First-principles data

crystal, space group, system, experiment, functional, remark, result
orthorhombic TaPt, "Cmcm, No. 63", -, -, HSE06, -, density of states within about 0.2 eV of the Fermi energy 0.508 states/eV per atom; mean Fermi velocity ⟨vF⟩ 4.300 10⁵ m/s
triclinic ZnTlF₆, "P1̄, No. 2", -, -, rVV10, doubtful: it relaxed to a cell whose proportions differ from the given one's by over 8%, density of states within about 0.2 eV of the Fermi energy 1.024 states/eV per atom; isotropic shear modulus μ (Hill approximation) 15.67 GPa; Young's modulus (Voigt–Reuss–Hill average) 39.69 GPa; Poisson's ratio (Hill) 0.267
tetragonal Pd₄Se, "P4̄2₁c, No. 114", +2.4% uniaxial strain along [001], -, LAK, -, density of states within about 0.2 eV of the Fermi energy 0.464 states/eV per atom
hexagonal Nb₄InSiC₂, "P6̄m2, No. 187", on the lattice of Nb4InGaC2, -, PBEsol, -, density of states within about 0.2 eV of the Fermi energy 0.457 states/eV per atom
tetragonal Cd₃Sn₂SeTe₄, "I4mm, No. 107", on the lattice of Pb3Sn2SeTe4, -, TASK, "doubtful: a control may not isolate what it is meant to, or may not be quite as described", density of states within about 0.2 eV of the Fermi energy 0.093 states/eV per atom
tetragonal Ca₂RhN₂, "I4/mmm, No. 139", -, -, r2SCAN, -, "density of states within about 0.2 eV of the Fermi energy 0.676 states/eV per atom; Drude plasma energy ħω_p averaged over directions 2.992 eV; intraband plasma energy for polarisation parallel to the basal plane 2.615 eV; bare c-axis plasma frequency ωp,c 3.630 eV; orientationally averaged ρλ figure of merit 16.68 10⁻¹⁶ Ω m²; product of resistivity and electron mean free path in the ab plane 20.86 10⁻¹⁶ Ω m²"
hexagonal IrGe, "P6₃/mmc, No. 194", -, -, LDA, -, density of states within about 0.2 eV of the Fermi energy 0.351 states/eV per atom; mean Fermi velocity ⟨vF⟩ 8.476 10⁵ m/s; isotropic shear modulus μ (Hill approximation) 76.21 GPa; Young's modulus (Voigt–Reuss–Hill average) 205.1 GPa; elastic stiffness coefficient c11 265.7 GPa; elastic stiffness coefficient c12 193.5 GPa
hexagonal Ti₂AlN, "P6₃/mmc, No. 194", +1% uniaxial strain along [1-100], -, LDA, -, density of states within about 0.2 eV of the Fermi energy 0.448 states/eV per atom; strain energy per atom 1.142 meV per atom; uniaxial normal stress (compression negative) 2.980 GPa
ZnRh2In, Fm-3m, on the lattice of LiRh2In, -, r2SCAN+SOC, -, density of states within about 0.2 eV of the Fermi energy 0.308 states/eV per atom
trigonal W₂HfSi₂C₅, "P3m1, No. 156", -, -, HSE06, -, density of states within about 0.2 eV of the Fermi energy 0.430 states/eV per atom
fcc Pd, -, "+1.5% biaxial strain in the (111) plane, other dimensions held", "unstrained Pd (Fm-3m): plasma energy = 5.46 eV (Drude fit by eye to infrared optical constants), plasma energy = 5.67 eV (from infrared Drude fit, optical), plasma energy = 6.5 eV (crystalline, Drude range up to 0.16 eV, damping 0.16 eV, optical)", LDA, -, "density of states within about 0.2 eV of the Fermi energy 2.341 states/eV per atom; mean Fermi velocity ⟨vF⟩ 2.809 10⁵ m/s; Drude plasma energy ħω_p averaged over directions 7.100 eV; intraband plasma energy for polarisation parallel to the basal plane 7.006 eV; bare c-axis plasma frequency ωp,c 7.284 eV; orientationally averaged ρλ figure of merit 4.156 10⁻¹⁶ Ω m²"
Pt5Au, P4/mmm, -1.2% biaxial strain in the (001) plane, -, PBEsol, -, density of states within about 0.2 eV of the Fermi energy 1.442 states/eV per atom; mean in-plane normal stress in the tension-positive convention -2.777 GPa
orthorhombic Ta₃WCo₂, "Fmm2, No. 42", -, -, LDA (VWN), -, density of states within about 0.2 eV of the Fermi energy 0.884 states/eV per atom
tetragonal Ti₄MoIr₃, "I4/mmm, No. 139", -, -, LDA, -, density of states within about 0.2 eV of the Fermi energy 0.556 states/eV per atom
Pb2CaAsBr2Cl, P4/mmm, on the lattice of Pb2CaSbBr2Cl, -, PBEsol, -, density of states within about 0.2 eV of the Fermi energy 0.128 states/eV per atom
cubic PtCu, "Pm3̄m, No. 221", -, -, r2SCAN+SOC, -, density of states within about 0.2 eV of the Fermi energy 1.095 states/eV per atom
tetragonal Hf₂NbGa, "P4/mmm, No. 123", -, -, MS-B86bl, -, density of states within about 0.2 eV of the Fermi energy 0.978 states/eV per atom; mean Fermi velocity ⟨vF⟩ 3.682 10⁵ m/s
hexagonal Hf₃VN₄, "P6̄m2, No. 187", -, -, HSE06, -, density of states within about 0.2 eV of the Fermi energy 0.345 states/eV per atom
tetragonal Mg₂Hf₂Pd, "I4/mmm, No. 139", -, -, r2SCAN, -, density of states within about 0.2 eV of the Fermi energy 0.958 states/eV per atom
tetragonal ScZrNi₂, "P4/mmm, No. 123", -, -, r2SCAN+rVV10, -, density of states within about 0.2 eV of the Fermi energy 0.857 states/eV per atom; mean Fermi velocity ⟨vF⟩ 4.224 10⁵ m/s
cubic CuGaAl, "F4̄3m, No. 216", -, -, LDA, -, density of states within about 0.2 eV of the Fermi energy 0.286 states/eV per atom; mean Fermi velocity ⟨vF⟩ 11.61 10⁵ m/s
orthorhombic W₂GeSi₃, "Amm2, No. 38", -, -, r2SCAN, -, density of states within about 0.2 eV of the Fermi energy 0.082 states/eV per atom; Drude plasma energy ħω_p averaged over directions 2.646 eV; orientationally averaged ρλ figure of merit 53.09 10⁻¹⁶ Ω m²
tetragonal TiNbMoZn, "P4mm, No. 99", -3% uniaxial strain along [001], -, LDA, -, density of states within about 0.2 eV of the Fermi energy 0.757 states/eV per atom; mean Fermi velocity ⟨vF⟩ 3.107 10⁵ m/s; strain energy per atom 8.491 meV per atom; uniaxial normal stress (compression negative) -6.231 GPa
AuAgCu, I4mm, -, -, SOGGA11, -, density of states within about 0.2 eV of the Fermi energy 0.302 states/eV per atom; mean Fermi velocity ⟨vF⟩ 10.43 10⁵ m/s